Simulation summary

Task: estimate the PBE result for wurtzite AlSb (under biaxial strain of -0.5% in the (0001) plane).
Answer: volume 30.0 Å^3/atom
Experimentally, unstrained AlSb (F-43m) has a volume of 28.86 Å³/atom (diffraction).

Task: estimate the PET-OMat-S (machine-learned potential) result for HfTaNb2N4 in Pmm2 (-1.5% biaxial strain in the (001) plane).
Answer: volume 10.8 Å^3/atom

Task: estimate the r²SCAN result for MgY in P-6m2.
Answer: volume 28.7 Å^3/atom
Measurements on MgY (Pm-3m) find a volume of 27.65 Å³/atom (diffraction).

Q: What does SevenNet-l3i5 (machine-learned potential) give for Fe3CoB4 in Pm (under uniaxial strain of -1.2% in the [010] direction)?
A: The volume is 8.0 Å^3/atom.

Task: estimate the CHGNet 0.3.0 (machine-learned potential) result for VRuNiSi in I-4m2 (external pressure of 16 GPa).
Answer: volume 11.7 Å^3/atom

Task: estimate the LDA result for Ga2AlAs3 in P3m1.
Answer: volume 22.3 Å^3/atom

Task: estimate the optB88-vdW result for TaVO5 in I4mm.
Answer: volume 17.3 Å^3/atom
In experiments on TaVO5 (Pnma), the volume is 16.19 Å³/atom (diffraction).

Q: What does PET-OMat-S (machine-learned potential) give for In5Al2N7 in C2 (+1.6% biaxial strain in the (001) plane)?
A: The volume is 14.5 Å^3/atom.

Q: What does PBEsol give for HfNiSi2 in Pmm2?
A: The volume is 14.5 Å^3/atom.

Q: What does PET-OMat-S (machine-learned potential) give for PbSiC2 in R3m?
A: The volume is 14.4 Å^3/atom.

Task: estimate the PBE result for La2Y2Lu2O9 in P3m1 (under uniaxial strain of -1.2% in the [0001] direction).
Answer: volume 14.4 Å^3/atom

Task: estimate the MACE-MPA-0+D3(BJ) (machine-learned potential) result for t-ZrO2.
Answer: volume 11.5 Å^3/atom
In the lab, it shows a volume of 11.16 Å³/atom (diffraction).

Task: estimate the r²SCAN result for TaNbWC3 in P3m1 (under biaxial strain of -1% in the (0001) plane).
Answer: volume 10.8 Å^3/atom

Q: What does PBEsol give for NaCl-type LaAs (under uniaxial strain of +0.5% in the [110] direction)?
A: The volume is 28.6 Å^3/atom.
When unstrained LaAs (Fm-3m) is measured, the volume is 28.72 Å³/atom (diffraction).

Q: What does Stillinger-Weber (force field) give for ordered Hg0.5Zn0.5Se in P3m1?
A: The volume is 25.3 Å^3/atom.

Task: estimate the PBE result for ordered Ba0.5Ca0.5SnO3 in Fm-3m.
Answer: volume 14.0 Å^3/atom

Q: What does PBE give for Co2NiSi6 in Immm?
A: The volume is 12.9 Å^3/atom.

Task: estimate the PET-OMat-S (machine-learned potential) result for Pt3Ga2Sb2 in C2/m.
Answer: volume 20.4 Å^3/atom

Task: estimate the PET-OMAD-S (machine-learned potential) result for BiSb3SeTe5 in Imm2 (under biaxial strain of +0.75% in the (001) plane).
Answer: volume 30.4 Å^3/atom

Q: What does PET-OMat-S (machine-learned potential) give for alpha-Ga (under uniaxial strain of +1% in the [010] direction)?
A: The volume is 20.3 Å^3/atom.
In the lab, unstrained Ga (Cmce) shows a volume of 19.47 Å³/atom (diffraction).

Task: estimate the PBEsol result for Tl2SnF6 in P-3m1.
Answer: volume 16.8 Å^3/atom

Task: estimate the vdW-DF-cx result for ordered Ba0.5Sr0.5HfO3 in P4/mmm (under biaxial strain of -0.8% in the (001) plane).
Answer: volume 14.0 Å^3/atom

Task: estimate the PBE result for CoRh2CuAl8 in Cmmm (under biaxial strain of -1% in the (100) plane).
Answer: volume 16.1 Å^3/atom

Task: estimate the r²SCAN+D3(BJ)+SOC result for CsOs2O6 in Fd-3m (external pressure of 9 GPa).
Answer: volume 13.7 Å^3/atom

Q: What does PBE give for YNi4Si2 in P4_2/mnm?
A: The volume is 13.4 Å^3/atom.

Task: estimate the PBEsol result for Hf3Nb2WN6 in Cmmm (external pressure of 10 GPa).
Answer: volume 10.5 Å^3/atom

Task: estimate the MACE-MPA-0+D3(BJ) (machine-learned potential) result for bütschliite K2CaC2O6.
Answer: volume 14.0 Å^3/atom
In the lab, it shows a volume of 13.76 Å³/atom (diffraction).

Q: What does PBEsol give for Sr2Hg4CdAl in R-3m?
A: The volume is 24.5 Å^3/atom.

Task: estimate the PET-OMat-S (machine-learned potential) result for ordered Sc0.25In0.25Al0.5N in I-4.
Answer: volume 12.8 Å^3/atom

Q: What does Tersoff (force field) give for SiC2 in P-3m1 (under biaxial strain of +0.5% in the (0001) plane)?
A: The volume is 9.5 Å^3/atom.

Task: estimate the PBE result for PdNiSi2 in Pmc21.
Answer: volume 13.6 Å^3/atom

Q: What does PBEsol give for Ca2LiGe in F-43m?
A: The volume is 23.2 Å^3/atom.